HSE03 run on BAs in P6₃/mmc, sheet, 2 layers finished: computed band gap E_g = 0.5 eV; vs experimental value: bulk BAs (zincblende, F-43m): band gap 1.83 eV (single crystal, UV-Vis transmission)
GGA-PBE run on Ti₂CSn MAX phase(112̄0) in P6₃/mmc, 4.8 Å film finished: computed band gap E_g = 0.0 eV
HSE06 hybrid DFT run on TaN, (11-20) film, about 7 Å thick, with W for the outermost Ta finished: computed band gap E_g = 0.0 eV
HSE06@PBE run on ordered In₀.₅Ga₀.₂₅Al₀.₂₅N(010) in Cm, 6.7 Å film finished: computed band gap E_g = 1.9 eV
LDA+SOC run on ordered AlTe₀.₅Se₀.₅ in P6̄m2 finished: computed band gap E_g = 0.6 eV
HSE03 run on ordered Bi₃SbSe₀.₅S₀.₅Te₅ in P1 finished: computed band gap E_g = 0.5 eV
LDA (VWN) run on GeBi₂Te₄ in R3̄m finished: computed band gap E_g = 0.5 eV; vs experimental value: band gap 0.19 eV (trigonal)
HSE06@PBE run on ordered Hf₀.₅Zr₀.₅O₂(010) in Pc, 5.0 Å film finished: computed band gap E_g = 5.2 eV
HSE06 hybrid DFT run on SiGe in P-3m1, (11-20) surface, 5.9 Å film, hydrogen-capped finished: computed band gap E_g = 2.6 eV; vs experimental value: Si0.5Ge0.5 (alloy, amorphous): optical gap 1.45 eV (film, hydrogenated a-Si,Ge:H, about 50 at.% Ge, glow discharge, Tauc plot)
GGA-PBE run on ordered Mg₀.₅Zn₀.₅O(112̄0) in P3m1, 8.2 Å film finished: computed band gap E_g = 2.3 eV; vs experimental value: Mg0.5Zn0.5O (alloy): band gap 4.5 eV (film, metastable solid solution)
HSE06 hybrid DFT run on NaHS(001) in P2₁/m, 11.6 Å film finished: computed band gap E_g = 4.3 eV
GGA-PBE run on ordered W₀.₅Mo₀.₅Si₂(100) in C2/m, 4.0 Å film finished: computed band gap E_g = 0.0 eV
GGA-PBE run on IrNiSi2 in Pmn21, (100) surface, 12.2 Å film finished: computed band gap E_g = 0.0 eV
GGA-PBE run on ordered Cu₃Sn₀.₅Si₀.₅ in Pmm2 finished: computed band gap E_g = 0.0 eV
PBE0@PBE run on cubic GaAs(110), 8.1 Å film finished: computed band gap E_g = 2.3 eV; vs experimental value: bulk GaAs (F-43m): band gap 1.35 eV (direct)
r2SCAN meta-GGA run on VZrSi₄ in F222 finished: computed band gap E_g = 0.0 eV
GLLB-SC run on PbBr₂ in R3̄m, sheet, 3 layers finished: computed band gap E_g = 4.7 eV; vs experimental value: bulk PbBr2 (Pnma): optical gap 3.93 eV (8 K, two-photon excitation spectroscopy)
HSE06@PBE run on ilmenite-type ZnGeO3 in R-3 finished: computed band gap E_g = 3.9 eV
optB88-vdW run on BN in Fmm2 finished: computed band gap E_g = 3.2 eV; vs experimental value: BN (hexagonal (α-BN), P63/mmc): band gap 6.0 eV (approximate)
DFT-LDA run on NiPdFeMn in Pmm2 finished: computed band gap E_g = 0.0 eV
RPBE run on zabuyelite (Li₂CO₃) in C2/c, (001) slab, 5.8 Å film finished: computed band gap E_g = 4.8 eV; vs experimental value: bulk Li2CO3 (C2/c): optical gap 7.5 eV (roughly, between 7.1 and 7.6 eV by the onset's assumed shape, at 295 K, by reflection electron energy loss spectroscopy)
HSEsol run on tetradymite-type Sb₂SeTe₂, sheet, 1 layer finished: computed band gap E_g = 1.0 eV; vs experimental value: bulk Sb2SeTe2 (R-3m): band gap 0.34 eV (296 K, optical transmission)
GGA-PBEsol run on ZrTi3S6O2 in Amm2 finished: computed band gap E_g = 0.0 eV
GGA-PBE run on HgTeWO₆(100) in P4̄2₁m, 5.3 Å film finished: computed band gap E_g = 3.0 eV